Calculated properties

Calculations on β-FeB (space group Pnma) with WC yield an electronic DOS in a window of about ±0.2 eV centered on the Fermi energy of 0.792 states/eV per atom, a spin polarisation in the vicinity of the Fermi level of -74.22 % and a maximum spin magnetic moment on a single atom of 1.208 μ_B. When it is measured, the ordered moment is 1.1 μB (for Fe, 4 K, magnetisation).
Calculations on cubic AlCNi3 (space group Pm-3m, cubic) with DFT (PBE) yield an incompressibility of 202 GPa.
With DFT (PBEsol), we obtain for orthorhombic Fe2Ni (space group Cmcm, orthorhombic) a theoretical energy band gap of 0.00 eV.
Calculations on trigonal AlBNP (space group P3m1, trigonal) ((0001)-plane biaxial strain: -2%) with PET-OMat-S (machine-learned potential) yield a volume per atom of 11.2 Å³ per atom.
Calculations on rhombohedral MnBi2Te4 (space group R-3m, rhombohedral) ((0001)-plane biaxial strain: +1.5%) with DFT (LDA) yield a maximum spin magnetic moment on a single atom of 4.636 μ_B. As measured, unstrained MnBi2Te4 (R-3m) has an ordered moment of 4.04 μB (for Mn, 10 K, neutron powder diffraction).
With hybrid DFT (HSE06), we obtain for rhombohedral Y2O3 (space group R-3c, rhombohedral) a theoretical energy band gap of 6.08 eV. Measurements on Y2O3 (Ia-3) find a band gap of 5.6 eV (approximate value).
Calculations on a two-dimensional (2D) nanosheet of W3S5Te (biaxial strain ε∥ = +1.5%) with PET-OMat-S (machine-learned potential) yield an E(ε) − E(0) of 6.102 meV per atom and a mean normal membrane stress (tension positive) of 2.109 N/m.
With DFT (PBEsol), we obtain for cubic Mn3Si (space group Pm-3m, cubic) a lowest zone-center optical phonon frequency (negative if imaginary) of 232.0 cm⁻¹.
Calculations on orthorhombic Ti2TaNi2PdGe3 (space group Amm2, orthorhombic) ((001)-plane biaxial strain: -1.5%) with DFT (PBEsol) yield a volume per atom of 14.0 Å³ per atom.
Calculations on V2GaN MAX phase (uniaxial strain ε = +1% along [0001]) with r2SCAN+rVV10 yield an electronic DOS in a window of about ±0.2 eV centered on the Fermi energy of 0.748 states/eV per atom.
With MACE-MPA-0 (machine-learned potential), we obtain for Sr2RuSnO6 (space group P4/mbm) a volume per atom of 13.1 Å³ per atom.
Calculations on monoclinic Si4Sb3Br3 (space group P21/m, monoclinic) with DFT (LDA) (remark: doubtful: it includes the strain energy of another functional's geometry) yield a ΔHf of -0.06 eV per atom.
Calculations on a two-dimensional (2D) nanosheet of Sn2ZrPtS4Se4 (uniaxial strain of +3% in the sheet plane, transverse to the shortest primitive vector) with optB86b-vdW yield a theoretical lowest direct bandgap of 0.605 eV.
Calculations on monoclinic Ru3NiSi4 (space group Pm, monoclinic) with DFT (PBEsol) yield a calculated density of 7.595 g/cm^3, a nearest-neighbor distance averaged over all atoms of 2.382 angstrom, a length of lattice vector a of 5.630 angstrom, a b of 2.953 angstrom, a c-axis length of 6.237 angstrom and a β angle of the conventional unit cell of 90.04 deg.
With DFT (PBEsol), we obtain for FePI (space group Pmn21) (-2% uniaxial strain along [010]) (remark: doubtful) a b of 5.002 angstrom, a distance from iodine to the closest atom in its first coordination shell of 2.557 angstrom and a maximum distance from I to its first-shell neighbors of 2.810 angstrom.
Calculations on rhombohedral ZrNbC2 (space group R-3m, rhombohedral) with DFT (PBE) yield an electronic DOS in a window of about ±0.2 eV centered on the Fermi energy of 0.335 states/eV per atom and a mean magnitude of the group velocity on the Fermi surface of 6.029 10⁵ m/s.
With PBE0, we obtain for monoclinic Pb5Zr3Ti2O15 (space group Cm, monoclinic) a theoretical lowest direct bandgap of 4.527 eV.
With DFT (r2SCAN), we obtain for tetragonal ThPb2 (space group P4/nmm, tetragonal) an electronic DOS in a window of about ±0.2 eV centered on the Fermi energy of 0.611 states/eV per atom, a Hill-averaged shear modulus GH of 15.92 GPa, an E_Hill of 44.13 GPa, an elastic tensor component C11 of 103.4 GPa, an elastic tensor component C12 of 72.92 GPa and an elastic tensor component C13 of 32.89 GPa.
Calculations on BaSnO2S (space group P4/mmm) (at 4 GPa) with DFT (PBEsol) (remark: doubtful) yield an electronic DOS in a window of about ±0.2 eV centered on the Fermi energy of 0.080 states/eV per atom.
With revTPSS, we obtain for bcc Fe a volume per atom of 10.9 Å³ per atom. Experiment gives it a volume of 11.64 Å³/atom (10 K, diffraction).
With DFT (PBEsol), we obtain for orthorhombic InSbPAs (space group Pmm2, orthorhombic) an electronic DOS in a window of about ±0.2 eV centered on the Fermi energy of 0.296 states/eV per atom.
Calculations on rhombohedral Cd (space group R-3m, rhombohedral) with DFT (r2SCAN) (remark: doubtful) yield a mean magnitude of the group velocity on the Fermi surface of 14.61 10⁵ m/s.
With DFT (PBEsol), we obtain for TaTe4 (space group P4/mcc) (remark: without LO-TO splitting) a highest Γ-point phonon frequency of 183 cm⁻¹.
With rev-vdW-DF2, we obtain for Ge4SSe3 (space group Pm) (at 6 GPa) a maximum distance from Ge to its first-shell neighbors of 2.575 angstrom and a relative change in volume ΔV/V0 of -12.61 %.